Task: estimate the PBEsol result for cubic perovskite barium metatitanate (remark: without LO-TO splitting).
Answer: highest zone-center phonon 467 cm-1
When BaTiO3 (P4mm) is measured, the highest zone-centre phonon is 515 cm⁻¹ (single crystal, Raman).

Task: estimate the PET-OMAD-S (machine-learned potential) result for alpha-quartz SiO2 [P3121] (remark: without LO-TO splitting).
Answer: highest zone-center phonon 1125 cm-1
Measurements on it find a highest zone-centre phonon of 1157 cm⁻¹ (1.5 K, infrared reflectivity fit).

Q: What does GFN1-xTB (tight binding) give for ordered Si0.5Ge0.5 [#11] (biaxial ε_∥ = +2.4%, (001) plane) (remark: without LO-TO splitting)?
A: The highest zone-center phonon is 398 cm-1.
In experiments on Si0.5Ge0.5 (diamond-type random alloy, Fd-3m), the highest zone-centre phonon is 490 cm⁻¹ (film, 300 K, Raman scattering).

Q: What does Stillinger-Weber (force field) give for zinc-blende ZnS [F-43m] (+2.25% shear strain between [001] and [110]) (remark: without LO-TO splitting)?
A: The highest zone-center phonon is 475 cm-1.
Experiment gives unstrained ZnS (F-43m) a highest zone-centre phonon of 276.9 cm⁻¹ (inelastic neutron scattering at room temperature).

Task: estimate the PBE+D3(BJ) result for InS [R3m] (on the lattice of InSe) (remark: without LO-TO splitting).
Answer: highest zone-center phonon 259 cm-1
In the lab, unstrained InS (Pnnm) shows a highest zone-centre phonon of 317.6 cm⁻¹ (single crystal, 300 K, Raman scattering).

Task: estimate the GFN1-xTB (tight binding) result for cubic aluminum monophosphide (+2.4% uniaxial strain parallel to [110]) (remark: without LO-TO splitting).
Answer: highest zone-center phonon 368 cm-1
In experiments on unstrained AlP (F-43m), the zone-centre TO phonon is 54.3 meV.

Q: What does PBEsol give for Cd2HgS2Se [#156] (remark: without LO-TO splitting)?
A: The highest zone-center phonon is 281 cm-1.

Task: estimate the MACE-MPA-0 (machine-learned potential) result for Ca2Bi2O5 [#14] (remark: without LO-TO splitting).
Answer: highest zone-center phonon 577 cm-1